DFT results

- elemental nitrogen (Cmcm), at 1.5 GPa: B1WC computed bandgap energy 8.72 eV; vs measured: N2 (Pa-3): optical gap = 8.5 eV (film, 6 K, VUV absorption)
- Zr2TiVS8 (P-3m1), at 2 GPa: BEEF-vdW computed bandgap energy 0.00 eV
- CsHgScF6 (P312): HSE06 computed bandgap energy 5.40 eV
- BaNa2HfSe4 (I-42m): PBEsol computed bandgap energy 2.31 eV
- AlInS2 (R-3m), on the lattice of ScInS2: HSE06 computed bandgap energy 0.35 eV
- Ba4Zn2PNAs2 (Pm), -0.5% biaxial strain in the (001) plane: GW (G0W0 from HSE06) (remark: doubtful: the step to a band edge, which was taken from another method's bands, may not hold here) computed bandgap energy 1.26 eV
- Nb10Sn7 (P-31m), on the lattice of Nb10Pb7: r2SCAN computed bandgap energy 0.00 eV
- CmPt2 (Fd-3m), at 6 GPa: r2SCAN computed bandgap energy 0.00 eV
- yttrium selenide fluoride (C2/m): HSE06+D3(BJ) computed bandgap energy 3.35 eV
- CaSb2O6 (P4/mmm): EV93 computed bandgap energy 0.24 eV; vs measured: CaSb2O6 (layered structure, P-31m): band gap = 3.6 eV
- Sc2IrCo (P4/mmm): PBEsol+SOC computed bandgap energy 0.00 eV
- Mn3CoGa4 (P4/mmm), +2% biaxial strain in the (110) plane, other dimensions held: PBEsol+DMFT computed bandgap energy 0.00 eV
- α-gallium sesquioxide, -2.4% biaxial strain in the (10-10) plane: HSE06 computed bandgap energy 4.85 eV; vs measured: unstrained Ga2O3 (α, corundum, R-3c): band gap = 5.1 eV
- FeRh2S4 (P-1), on the lattice of FeRh2Se4: HSE06 (remark: doubtful: a control may not isolate what it is meant to, or may not be quite as described) computed bandgap energy 1.25 eV
- SrSc2S3O (Cmc21), +2.25% biaxial strain in the (001) plane, other dimensions held: r2SCAN computed bandgap energy 1.50 eV
- Co2Ag2Cu3 (Cm): HSEsol computed bandgap energy 0.00 eV